Simulation summary

YAl₂N₃ (yttrium aluminum nitride) [P3̄m1, #164] / PET-MAD-S 1.6 (machine-learned potential) / GH 135.7 GPa / Young's modulus (Voigt–Reuss–Hill average) 334.3 GPa / elastic stiffness constant C11 403.8 GPa / elastic stiffness constant C12 147.5 GPa / elastic stiffness constant C13 63.61 GPa / elastic stiffness constant C33 512.2 GPa
Cs₂ZrF₄I₂ [P4/mmm, #123], on the lattice of Cs2ZrF4Br2 / GGA-PBE / density of states at the Fermi level 0.439 states/eV per atom
wurtzite GaAs, +1.5% biaxial strain in the (0001) plane / GGA-PBEsol / lattice strain Δd/d0 of the (0001) planes -0.601 %
KMnH₃ (potassium manganese hydride) [Pm3̄m, #221], spins alternating (111) planes / GGA-PBE / magnetization M 0.00 Bohr magnetons per atom
B20 RuGe [P213] / r²SCAN / mean atomic volume 14.3 A^3/atom
TaSe₂ (tantalum selenide), isolated sheet, +3% uniaxial strain along a shortest lattice vector / GGA-PBEsol / electron work function 5.46 eV
WMoO6 [P4mm], +2.4% biaxial strain in the (001) plane / GGA-PBE / average in-plane stress (tensile positive) 9.359 GPa
Ca₂ScMnBi₄ intermetallic [P4̄m2, #115] / PET-OMat-S (machine-learned potential) / formation energy per atom -0.42 eV/atom
Al₃PAs₂ [P3m1, #156], +1% biaxial strain in the (0001) plane / PET-MAD-S 1.6 (machine-learned potential) / energy difference ΔE with respect to the unstrained lattice 2.193 meV atom⁻¹ / average in-plane stress (tensile positive) 1.569 GPa
fcc Sn / GFN1-xTB (tight binding) / E − E(diamond structure) -1228 meV atom⁻¹
HfWO₅ (hafnium tungsten oxide) [Pmc2₁, #26] / PET-OMat-S (machine-learned potential) / lowest q = 0 optical phonon frequency ν_opt (minus sign if imaginary) 57.05 1/cm
CsCu2Cl3 [Cmcm] / PBEsol0 / calculated direct gap Eg,dir 4.318 eV [measured: CsCu2Cl3 (Cmcm): optical gap 4.33 eV (film, 90 K, optical absorption)]
rock-salt ZnO [Fm-3m] / GGA-PBEsol (remark: without LO-TO splitting) / top zone-centre optical mode 236 1/cm [measured: ZnO (P63mc): highest zone-centre phonon 552 cm⁻¹ (the silent B1 mode, at 10 K, by inelastic neutron scattering, on a single crystal)]
Li₈HfO₆ (lithium hafnium oxide) [R3̄, #148], +1.2% biaxial strain in the (0001) plane / r²SCAN / average electron effective mass 1.54 m0
MoSSe [P6̄m2, #187], -0.75% biaxial strain in the (0001) plane / SevenNet-0+D3(BJ) (machine-learned potential) (remark: without LO-TO splitting) / top zone-centre optical mode 431 1/cm [measured: MoSSe (Janus 2H-type monolayer, P3m1): highest zone-centre phonon 444 cm⁻¹ (monolayer, 10 K, Raman)]
CdSn2GeO4 [Cm], at 3 GPa / rev-vdW-DF2 / average electron effective mass 0.88 m0
Zn₃In₂S₆ (zinc indium sulfide) [P3m1, #156], +2.25% uniaxial strain along [1-100] / PET-OMat-S+D3(BJ) (machine-learned potential) / mean atomic volume 21.6 A^3/atom [measured: unstrained Zn3In2S6 (P3m1): volume 22.29 Å³/atom (diffraction)]
TlGaTe₂ (thallium gallium telluride) [R3̄m, #166] / GGA-PBEsol / c-axis resistivity scaling figure of merit (ρ0λ) 19.52 10⁻¹⁶ Ω m²
B6N5P [Cm] / PBE+D3 / mean atomic volume 11.2 A^3/atom
ZrV4N5 [Immm], -1.2% uniaxial strain along [100] / r²SCAN / average DOS within approximately ±0.2 eV of the Fermi level 0.680 states/eV per atom / uniaxial stress σ (positive in tension) -5.122 GPa
BaCa₂Ti₃O₉ (barium calcium titanium oxide) [Cmmm, #65] / GGA-PBE (remark: without LO-TO splitting) / top zone-centre optical mode 799 1/cm
Zr₁₀AlGaSb₆ (zirconium aluminum gallium antimonide) [P3̄1m, #162] / LAK (remark: doubtful: it includes the strain energy of another functional's geometry) / formation energy per atom -0.73 eV/atom
CoCuAl₂ intermetallic [Fm3̄m, #225], on the lattice of RhCuAl2 / GGA-PBEsol / magnetization M 0.00 Bohr magnetons per atom
Sn₃Pb₃Si₂ (tin lead silicide) [P3m1, #156] / PET-OMAD-S (machine-learned potential) / B0 40 GPa
Ga₈Te₃Se₃S₂ [Pm, #6] / PET-OMAD-S+D3(BJ) (machine-learned potential) / GH 21.95 GPa / Young's modulus (Voigt–Reuss–Hill average) 55.03 GPa / Poisson's ratio νH in the Hill approximation 0.254
InNiZrF7 [Cmcm] / PBE+U / mean atomic volume 15.1 A^3/atom
Al₂TaNbO₈ (aluminum tantalum niobium oxide) [Cm, #8], +1.5% biaxial strain in the (001) plane / GGA-PBE / unit-cell parameter a 12.44 Å / b-axis length 3.858 Å / length of lattice vector c 6.475 Å / calculated density 5.119 g cm⁻³ / mean NN distance 1.887 Å / shortest Al nearest-neighbour distance 1.825 Å
LiLaCrO4 [P4/nmm] / PBE+U / unit-cell parameter a 3.860 Å / length of lattice vector c 11.24 Å
rock-salt GaN [Fm-3m] / WC / GH 152.1 GPa / Young's modulus (Voigt–Reuss–Hill average) 373.6 GPa / elastic stiffness constant C11 351.8 GPa / elastic stiffness constant C12 167.4 GPa / elastic stiffness constant C44 212.8 GPa [measured: GaN (P63mc): shear modulus 120 GPa (isotropic average), Young's modulus 294 GPa]
SrAl₂PbO₆ (strontium aluminum lead oxide) [P4/mmm, #123] / RPBE+D3 / average DOS within approximately ±0.2 eV of the Fermi level 0.549 states/eV per atom
CSi₂O₆ [C222, #21] / RPBE / average electron effective mass 0.63 m0
Al₃AsSb₂ [P3m1, #156], +3% biaxial strain in the (11-20) plane, other dimensions held / PBE0 / calculated band-gap energy 1.31 eV